Simulation summary

* Mo3RuPt2Si3 (space group P3m1): DFT (PBE) average volume per atom 16.9 Å3/atom
* ZrGeO4 (space group I-4m2): PBEsol+D3(BJ)-ATM average volume per atom 12.3 Å3/atom [experiment: ZrGeO4 (I41/a): volume 10.41 Å³/atom (diffraction)]
* MgSnO2 (space group Imma), Imma configuration: SevenNet-l3i5 (machine-learned potential) average volume per atom 18.1 Å3/atom
* Ca2ZrSnO6 (space group P4/mmm), at 7.5 GPa: PET-MAD-S 1.6+D3(BJ) (machine-learned potential) average volume per atom 12.8 Å3/atom
* δ-titanium nitride, biaxially strained by +0.8% in the (111) plane: MEAM (force field) average volume per atom 9.6 Å3/atom [experiment: unstrained TiN (Fm-3m): volume 9.49 Å³/atom (diffraction)]
* TiSnPt2S8 (space group C2/m): DFT (PBE) average volume per atom 21.6 Å3/atom
* Cs4NbPtF12 (space group P-3m1): DFT (PBE) average volume per atom 21.5 Å3/atom
* CsAgF3 perovskite: DFT (PBE) average volume per atom 19.0 Å3/atom [experiment: volume 17.94 Å³/atom (diffraction)]
* VTiCN (space group R3m), +2.4% axial strain in the [0001] direction: DFT (PBEsol) average volume per atom 9.2 Å3/atom
* In2BSb3 (space group P-3m1), biaxially strained by -1% in the (11-20) plane: r2SCAN meta-GGA average volume per atom 23.9 Å3/atom
* Hf2ZrS5Se (space group P3m1), biaxially strained by +0.75% in the (0001) plane: MACE-MPA-0+D3(BJ) (machine-learned potential) average volume per atom 22.4 Å3/atom
* Ag12Sn3Sb (space group Pmm2), -0.8% axial strain in the [001] direction: PET-OMat-S (machine-learned potential) average volume per atom 19.5 Å3/atom
* gallium phosphate (space group I-4): DFT (PBEsol) average volume per atom 14.9 Å3/atom [experiment: GaPO4 (P3121): volume 12.60 Å³/atom (173 K, diffraction)]
* Hf5TaN6 (space group Amm2), biaxially strained by +1.6% in the (001) plane: DFT (PBE) average volume per atom 11.8 Å3/atom
* GeBiInTe4 (space group I-4m2): DFT (PBE) average volume per atom 32.7 Å3/atom
* ScGaAl2N4 (space group P3m1): PW91 average volume per atom 11.9 Å3/atom